Computed values

When HfSi$_{3}$C$_{3}$Sn [Cm] is calculated with DFT (PBEsol), the density of states within about 0.2 eV of the Fermi level is 0.262 states/eV per atom. We ran DFT-LDA on hexagonal Mg$_{2}$Ni [P6$_{2}$22] (uniaxial strain ∥ [0001]: -3%, transverse dimensions constant) and found that its theoretical band gap is 0.00 eV. When ZrP$_{2}$S$_{6}$ [Fdd2] ((100) in-plane biaxial strain of -1.2%) is calculated with PET-MAD-S 1.6 (machine-learned potential), the volume is 27.7 Å³/atom. We ran DFT (PBE) on RuRhAl$_{2}$ [Fm-3m] (in the RuCoAl$_{2}$ lattice) and found that its density of states within about 0.2 eV of the Fermi level is 0.268 states/eV per atom, its mean Fermi velocity is 8.366 10⁵ m/s, its shear modulus (Hill average) is 144.1 GPa, its Young's modulus (Hill average) is 366.4 GPa, its elastic constant C11 is 458.5 GPa and its elastic constant C12 is 171.1 GPa. When Sr$_{2}$Mn$_{2}$O$_{5}$ [Pbam] ((010) in-plane biaxial strain of -0.75%) is calculated with MACE-MPA-0 (machine-learned potential) (remark: not the ground state), the volume is 13.2 Å³/atom. Experimentally, unstrained Sr2Mn2O5 (Pbam) has a volume of 12.58 Å³/atom (diffraction). We ran HSE03 on Cu$_{2}$InAlO$_{4}$ [P2/m] and found that its theoretical band gap is 2.26 eV. When Mg$_{2}$ZnO$_{3}$ [I4/mmm] (uniaxial [100] strain of -0.8%) is calculated with DFT (PBEsol), the lowest optical phonon at the zone centre (negative if imaginary) is 160.1 cm⁻¹. We ran DFT (PBE) on K$_{5}$RbS$_{6}$ [Amm2] ((100) in-plane biaxial strain of -1.5%) and found that its energy relative to the unstrained cell is 1.625 meV/atom and its mean in-plane stress, positive in tension is -0.541 GPa. When Ga$_{2}$NP [P3m1] ((0001) in-plane biaxial strain of -3%) is calculated with revPBE (remark: doubtful: it includes the strain energy of another functional's geometry), the energy relative to the unstrained cell is 26.69 meV/atom. When SrPt2As2 [P4/nmm] is calculated with SevenNet-l3i5 (machine-learned potential), the volume is 20.5 Å³/atom. When Ca$_{3}$Cr$_{2}$O$_{7}$ [Cmc2$_{1}$] is calculated with PBE+U, the lattice constant a is 19.21 Å, the lattice constant b is 5.412 Å and the lattice constant c is 5.408 Å. When ZnFeGa$_{4}$O$_{8}$ [F-43m] (pressure: 9 GPa) is calculated with DFT-LDA, the largest spin moment on one atom is 3.419 μB.